Calculated properties

According to r2SCAN+rVV10, PtPd (space group I4₁/amd) (applied [001]–[110] shear of +3.6%) has a calculated energy gap of 0.0 eV.

According to PET-MAD-S 1.6+D3(BJ) (machine-learned potential), gamma-silicon nitride has a V/N of 8 Å³ per atom. In the lab, Si3N4 (P63/m) shows a volume of 10.39 Å³/atom (200 K, diffraction).

At the DFT-LDA level, ZrTiN2 (space group P-6m2) (+1.5% biaxial strain in the (0001) plane) shows a mean density of states in a window of roughly ±0.2 eV centred on E_F of 0.251 states/eV per atom, a ΔE vs. the undeformed cell of 8.508 meV per atom and an average in-plane stress (tensile positive) of 9.335 GPa.

According to HSE03, Mg₂Cd₄Se₃Te₃ (space group P3m1) (in the unit cell of Mg₂Zn₄Se₃Te₃) has a calculated energy gap of 1.2 eV.

According to HSE06@PBE, orthorhombic tridymite (SiO2) (space group C2221) (+0.75% biaxial strain in the (001) plane) has a calculated min. direct gap of 7.391 eV. Experimentally, unstrained SiO2 (P42/mnm) has an optical gap of 8.75 eV (single crystal, 290 K, optical absorption threshold).

According to SevenNet-l3i5 (machine-learned potential), Cr₂WMoN₄ (space group P3m1) has a softest optical mode frequency at q = 0 (negative if unstable) of 52.65 cm⁻¹.

At the hybrid DFT (HSE06) level, gamma-copper(I) chloride ((110) biaxial strain, ε = +1.5%) shows a calculated energy gap of 2.3 eV. In experiments on unstrained CuCl (sphalerite, F-43m), the band gap is 3.4 eV (4.2 K, direct).

At the RPBE level, Hf3Nb2 (space group P3m1) shows a calculated energy gap of 0.0 eV.